Calculated properties

W2S3Se (space group P3m1), +2.4% biaxial strain in the (0001) plane, other dimensions held | PBE+D3(BJ) | lowest optical phonon at the zone centre (negative if imaginary) 25.27 cm⁻¹
Sn2PbBaO6 (space group P4/mmm, tetragonal), (001) biaxial strain, ε = -1.6% | HSE06@PBE | calculated band gap 2.6 eV
WMoS2Te2, two-dimensional structure | r2SCAN+rVV10 (remark: doubtful) | ionization potential 4.6 eV
VMoSeTe3, sheet | PET-OMat-S (machine-learned potential) | formation energy -0.4 eV/atom
NbTaO5 (space group P1, triclinic), ordered, space group P1, 67% unlike pairs | PBEsol (remark: doubtful: the cells may differ in a second way, such as a distortion that only some of them made, so their differences needn't come from the stated change) | energy relative to the Pm order -3.142 meV/atom
Zn6SeS2Te3 (space group P31m, trigonal), (0001) biaxial strain, ε = +1.6% | Stillinger-Weber (force field) | volume 25 Å³/atom
Fe3CrO6 (space group R3, rhombohedral), (0001) biaxial strain, ε = +1% | rigid-ion Morse (force field) | volume 10 Å³/atom
Ni2PdCo2Fe5 (space group P4/mmm, tetragonal), at 4 GPa | PBE | change in volume -2.055 %
NbNO5 (space group P4/nmm, tetragonal) | MACE-MPA-0 (machine-learned potential) | shear modulus (Hill average) 50.21 GPa | Young's modulus (Hill average) 132.3 GPa | elastic constant C11 293.4 GPa | elastic constant C12 126.2 GPa | elastic constant C13 48.40 GPa | elastic constant C33 150.2 GPa
SiSe2 (space group P6222, hexagonal) | r2SCAN | calculated band gap 1.3 eV [experiment: SiSe2 (phase not stated): band gap = 2.4 eV]
BN (space group F-43m) | LAK | Poisson's ratio (Hill average) 0.106 | Vickers hardness (empirical estimate) 62.03 GPa | longitudinal speed of sound in a polycrystal 16.42 km/s | transverse speed of sound in a polycrystal 10.90 km/s | elastic Debye temperature 1958 K [experiment: Poisson's ratio = 0.15 (cubic), Knoop hardness = 4700 kgf/mm² (cubic, 298 K), longitudinal speed of sound = 16420 m/s (zinc blende, average calculated from measured elastic moduli), transverse speed of sound = 11200 m/s (zinc blende, orientational average, inelastic X-ray scattering), Debye temperature = 1700 K (zincblende, derived from infrared spectrum, infrared spectroscopy)]
anatase TiO2 | RPBE (remark: without LO-TO splitting) | highest zone-center phonon 588 cm-1 [experiment: highest zone-centre phonon = 639 cm⁻¹ (anatase, powder, Raman)]
Nb2LiNaO6 (space group R3, rhombohedral), ε_[0001] = -0.8%, uniaxial | GLLB-SC | hole mass (harmonic mean over directions) 3.542 m_e
Cu3V4ScO12 (space group C2/m, monoclinic) | PBE+U | formation energy -2.1 eV/atom
beta-Si3N4, starting from the P63 structure | PET-OMAD-S (machine-learned potential) | energy relative to the P31c structure 2.95 meV/atom
antifluorite Na2S | PBE | lattice constant a 6.559 Å | density 1.837 g/cm³ | mean distance to the nearest neighbour 2.840 Å | shortest distance from Na to its first shell of neighbours 2.840 Å | longest distance from Na to its first shell of neighbours 2.840 Å [experiment: a = 6.539 Å (antifluorite), density = 1.86 g/cm³ (printed as specific gravity)]